Calculations on HfNi2As2 (space group P-3m1) with r2SCAN yield a unit-cell parameter a of 3.935 Å, a c-axis length of 5.897 Å, a mass density of 9.360 g/cm3, an avg. NN distance rNN of 2.390 Å and a shortest interatomic contact of 2.292 Å.
Calculations on K3YB2O6 (space group Pnnm) with r2SCAN yield a unit-cell parameter a of 6.800 Å, a cell parameter along the b axis of 9.365 Å and a c-axis length of 5.533 Å.
With r2SCAN, we obtain for tantalum replacing niobium (6-fold site) in CsSr2Nb3O10 (space group P4/mmm) (substitution level 1/6) a unit-cell parameter a of 3.942 Å, a c-axis length of 15.43 Å, an average distance from the dopant site to its 6 nearest neighbors of 1.964 Å and a relative change in volume per atom of 0.041 %.
With PBEsol, we obtain for cobalt replacing nickel in Pd3Ni (space group I4/mmm) (substitution level 1/8) a unit-cell parameter a of 3.792 Å, a c-axis length of 7.605 Å, an average distance from the dopant site to its 12 nearest neighbors of 2.678 Å and a relative change in volume per atom of 0.048 %.
With PBEsol, we obtain for magnesium replacing lutetium (site 2 of 2) in Lu2ZnO4 (space group C2/m) (substitution level 1/8) a unit-cell parameter a of 13.19 Å, a cell parameter along the b axis of 3.405 Å, a c-axis length of 9.571 Å, an average distance from the dopant site to its 7 nearest neighbors of 2.316 Å and a relative change in volume per atom of -1.786 %.
With HSE06, we obtain for wurtzite-derived magnesium germanium nitride a unit-cell parameter a of 5.488 Å, a cell parameter along the b axis of 6.592 Å, a c-axis length of 5.160 Å, a mass density of 4.446 g/cm3, an avg. NN distance rNN of 1.906 Å and a mean nearest-neighbour (NN) distance of germanium for a coordination number of 4 of 1.858 Å. Experiment gives it a = 5.494, b = 6.611, c = 5.166 Å (wurtzite-derived orthorhombic, powder, on the paper's own axes) and a density of 4.41 g/cm³ (X-ray density, X-ray powder diffraction).
Calculations on germanium replacing silicon (site 1 of 3) in TiSi6C7 (space group Imm2) (x_Ge = 16.7%) with HSE06 yield a unit-cell parameter a of 3.123 Å, a cell parameter along the b axis of 22.01 Å, a c-axis length of 4.432 Å, an average distance from the dopant site to its 4 nearest neighbors of 1.959 Å and a relative change in volume per atom of 2.098 %.
Calculations on phosphorus replacing selenium (site 1 of 3) in ordered NbMoS2.5Se1.5 (space group P1) (substitution level 1/6) with r2SCAN+D3(BJ) yield a unit-cell parameter a of 3.297 Å, a cell parameter along the b axis of 5.724 Å, a c-axis length of 12.82 Å, an average distance from the dopant site to its 3 nearest neighbors of 2.413 Å and a relative change in volume per atom of -1.144 %.